Simulation summary

r²SCAN+rVV10 gives Rb₂Er₂TeS₆ in C2/m a volume of 28.3 Å³ per atom.
r²SCAN+U predicts that RbW₂MoO₈ in P-3m1 has a volume of 18.5 Å³ per atom.
r²SCAN+U predicts that CrIrO4 in I41md has a volume of 10.2 Å³ per atom.
r²SCAN gives CaLa₃Cu₄ in P4/mmm a volume of 23.7 Å³ per atom.
r²SCAN predicts that PtAgAu in P3m1 has a volume of 16.5 Å³ per atom.
r²SCAN+rVV10 gives HgInGaSe4 in I-4 a volume of 26.8 Å³ per atom.
r²SCAN+rVV10 gives P₂Te₄O₁₃ in P2₁/c a volume of 13.7 Å³ per atom. When it is measured, the volume is 13.76 Å³/atom (diffraction).
r²SCAN gives NaRhF4 in P21/c a volume of 12.8 Å³ per atom.
r²SCAN+U predicts that CoSnTeO₆ in P-31c has a volume of 11.7 Å³ per atom.
r²SCAN gives La2Au6Ge3 in P-62m a volume of 21.4 Å³ per atom.
r²SCAN gives Zr₃CoNiAuAl₃ in P-6 a volume of 16.7 Å³ per atom.
r²SCAN gives Sc₄W₂Zn₃C₃ in C2/c a volume of 15.2 Å³ per atom.